AuLa₂ (Pnma, No. 62), (001) facet, t_film = 9.4 Å; PET-OMAD-S (machine-learned potential); surface energy per unit area 0.8 J/m²
Ga₅InSb₆ (P3m1, No. 156), neutral indium on the gallium site (In_Ga) (site 1 of 5), pure-element reservoirs, 48-atom supercell; HSE06 (remark: doubtful: it includes the strain energy of another functional's geometry); E_f 0.1 eV
Co₈HfMg₃ (P3m1, No. 156); r²SCAN; DOS near EF (about ±0.4 eV) 0.827 states/eV per atom; degree of spin polarisation around EF -56.76 %; largest atomic spin magnetic moment 1.722 Bohr magnetons
HfGaAl (P4/nmm), (001) surface, 7.0 Å film; HSE06; DOS near EF (about ±0.2 eV) 0.718 states/eV per atom
ZnNi₆Ta (P4/mmm, No. 123); HSE06; DOS near EF (about ±0.4 eV) 0.485 states/eV per atom
PtZrSe₂Te₂ (P3m1, No. 156), substitutional iodine impurity at the selenium site (I_Se) (next to 3 Zr), on 1 of 8 sublattice sites; vdW-DF-C09; DOS near EF (about ±0.4 eV) 0.320 states/eV per atom
InNiNb₄C₂ (P6̄m2, No. 187), (112̄0) facet, t_film = 7.8 Å; MACE-MPA-0 (machine-learned potential); surface energy per unit area 2.0 J/m²
Ag₂Pd₆B (Fm3̄m, No. 225), (111) facet, t_film = 18.5 Å; HSE06; computed E_gap 0.0 eV
HfNb3O6 (R-3), Se substituting for O (3-fold site), 1 in 24; HSE06; lattice parameter a 8.200 Å; c 14.61 Å; average distance from the dopant site to its 3 nearest neighbors 2.538 Å; relative variation of the volume per atom 2.497 %
Ag2ZnSiS4 (Pc), Sb substituting for S (site 2 of 4), 1 in 16; HSEsol; computed largest spacing between adjacent energy levels near the Fermi level 1.034 eV; computed HOMO-LUMO energy gap ΔEHL 1.034 eV; total magnetic moment per cell 1 Bohr magnetons; largest atomic spin magnetic moment 0.257 Bohr magnetons [experiment: undoped Ag2ZnSiS4 (monoclinic, Pc): band gap 3.28 eV (direct)]
alpha-AuTi, substitutional calcium impurity at the titanium site (Ca_Ti), on 1 of 16 sublattice sites; MACE-MPA-0 (machine-learned potential); substitutional energy 1.5 eV
V5WRu4 (P4/mmm); BEEF-vdW; DOS near EF (about ±0.2 eV) 1.253 states/eV per atom
PtSn₂VSe₈ (P2/m, No. 10), substitutional chlorine impurity at the selenium site (Cl_Se) (next to 1 Pt and 2 Sn), on 1 of 16 sublattice sites; rVV10; DOS near EF (about ±0.4 eV) 0.410 states/eV per atom; degree of spin polarisation around EF 45.94 %; total magnetic moment per cell 3.341 Bohr magnetons; largest atomic spin magnetic moment 1.558 Bohr magnetons
AgCuMg₂K₂Se₄ (P1̄, No. 2); r²SCAN; cell volume per atom 27 A^3/atom
FeNi2Pt4 (Immm); r²SCAN (remark: doubtful: it includes the strain energy of another functional's geometry); ΔEf -0.2 eV atom⁻¹
Hf₂Ge (I4/mcm, No. 140); r²SCAN; DOS near EF (about ±0.4 eV) 0.376 states/eV per atom
AlGaBSb₃ (Imm2, No. 44); HISS; cell volume per atom 25 A^3/atom
HgTeSe₂ (C2/m, No. 12), 2D form, 1-layer slab; r2SCAN+D3(BJ); ΔEf 0.1 eV atom⁻¹
K2CdGeSe4 (I-42m); r2SCAN+D3(BJ)-ATM; ΔEf -1.0 eV atom⁻¹
beta-HfMo2O8 (C2/c), V substituting for Mo, 1 in 8; AM05; total magnetic moment per cell 1 Bohr magnetons; largest atomic spin magnetic moment 0.665 Bohr magnetons
CoFe₉Mn₂ (P6̄m2, No. 187), substitutional ruthenium impurity at the iron site (Ru_Fe) (site 1 of 5), 11.1% Ru-doped; PBEsol+SOC (remark: not the ground state); DOS near EF (about ±0.4 eV) 1.577 states/eV per atom; total magnetic moment per cell 27.61 Bohr magnetons; largest atomic spin magnetic moment 2.989 Bohr magnetons; max. abs. orbital moment on a single atom 0.085 Bohr magnetons
YbRu2P2 (I4/mmm), neutral Ru-on-P antisite, 25-atom cell; PBEsol (remark: doubtful: the average over energy may be far from the value at the Fermi level itself, and can even change the other way); DOS near EF (about ±0.4 eV) 2.209 states/eV per atom
AuNiBaP (P4/nmm, No. 129); optB86b-vdW; DOS near EF (about ±0.2 eV) 0.648 states/eV per atom
Bi₂HgCaBa (Cmc2₁, No. 36), (110) facet, t_film = 9.4 Å; MS-PBEl; ionization potential 3.9 eV
Al₅FeSc (P4/mmm, No. 123), neutral aluminum vacancy defect (Vac_Al) (11-fold site), calculated in a cell of 28 atoms; PBEsol+DMFT; highest long-lived on-site d-electron moment in the paramagnetic (PM) phase 0.410 Bohr magnetons; maximum short-time (τ = 0) d-shell moment 1.719 Bohr magnetons
SnPbGe4Si10 (Amm2); r²SCAN (remark: doubtful); effective mass of electrons 0.24 mₑ
FePt2Zn (P4/mmm), (110) surface, 5.9 Å film; HSE06; magnetic moment per atom 1.0 μB/atom
Co₂BaP₂O₈ (P3̄, No. 147), neutral phosphorus vacancy defect (Vac_P), calculated in a cell of 39 atoms; LDA+U; total magnetic moment per cell 23 Bohr magnetons; largest atomic spin magnetic moment 3.030 Bohr magnetons
MgCd2Zn3S6 (P31m); HSE06; computed E_gap 2.9 eV
Nb2RuTe4 (C2/m), (110) surface, 3.5 Å film; r2SCAN+SOC; E_vac − EF 4.7 eV
SnScO₂ (R3̄m, No. 166), (112̄0) facet, t_film = 8.0 Å; MS1 (remark: doubtful); E_vac − EF 3.3 eV
RuPu (Pm3̄m, No. 221); PET-OMat-S (machine-learned potential); cell volume per atom 19 A^3/atom [experiment: volume 19.03 Å³/atom (diffraction)]